When Ca4GdO(BO3)3 (space group Cm, #8) is calculated with optB88-vdW, the unit-cell edge length a is 8.088 angstrom, the b is 16.057 angstrom, the lattice parameter c is 3.550 angstrom and the ∠(a, c) is 101.14 deg. Experimentally, it has a = 8.105, b = 16.032, c = 3.56 Å (295 K, powder XRD, on the paper's own axes).

When rock-salt TiN is calculated with optB86b-vdW, the elastic stiffness c33 is 626 GPa, the elastic stiffness c44 is 167 GPa and the elastic stiffness c66 is 167 GPa. Measurements on it find a C44 of 163 GPa (cubic).

When InI (space group Cmcm) is calculated with BEEF-vdW, the E_form is -0.6 eV/atom. Measurements on it find a formation enthalpy of -116.3 kJ/mol (298 K).

When CsSnI3 (space group Pnma, #62) (using the r2SCAN-rVV10 relaxed structure) is calculated with CAM-B3LYP (remark: it relaxed far from the starting structure), the calculated smallest direct gap is 3.31 eV.

We ran PBE0 on YCrO4 (space group I41/amd) and found that its elastic stiffness c33 is 329 GPa, its elastic stiffness c44 is 52.9 GPa and its elastic stiffness c66 is 17.9 GPa.

We ran AM05 on delta-TaN (space group Fm-3m) and found that its E_form is -1.0 eV/atom. Experimentally, TaN (phase not stated) has a formation enthalpy of -243.3 kJ/mol (298 K).

We ran LDA on half-Heusler GdPdBi (remark: in its own antiferromagnetic order) and found that its total magnetic moment per atom is 0.0 Bohr magnetons per atom.

When Li2B4O7 (space group I4_1cd, #110) is calculated with B3LYP, the unit-cell edge length a is 9.519 angstrom and the lattice parameter c is 10.950 angstrom. In experiments on it, a = 9.47, c = 10.279 Å (diomignite).

We ran vdW-DF-cx on cubic perovskite KMnF3 (space group Pm-3m, #221) and found that its bulk modulus is 65 GPa. Experimentally, it has a bulk modulus of 64 GPa (cubic perovskite, 298 K, Murnaghan equation of state fit, X-ray diffraction under pressure).

When RbAg2SbS4 (space group P3221) is calculated with rev-vdW-DF2, the V/N is 27 Å3/atom. Experimentally, it has a volume of 26.49 Å³/atom (diffraction).

We ran r²SCAN+D4 on orthorhombic I (space group Cmce, #64) and found that its V/N is 42 Å3/atom. Measurements on I (Cmce) find a volume of 42.63 Å³/atom (diffraction).

We ran revPBE on 1T-VSe2 (remark: in its own antiferromagnetic order) and found that its total magnetic moment per atom is 0.0 Bohr magnetons per atom.